Within GGA-PBEsol, HfMoO<sub>5</sub> in Pmn2<sub>1</sub>, no. 31 (remark: doubtful) is found to have a hole conductivity effective mass (directional harmonic mean) of 3.734 m0.
As measured, FePt (P4/mmm) has an ordered moment of 2.8 μB (for Fe, by neutron diffraction, on a bulk sample). Within LDA, L10 FePt in P4/mmm is found to have an electronic DOS in a window of about ±0.2 eV centered on the Fermi energy of 0.720 states/eV per atom, an average Fermi velocity of 4.607 10⁵ m/s, a DOS spin polarization near E<sub>F</sub> of -16.60 % and a highest spin magnetic moment among all atomic sites of 2.641 μB.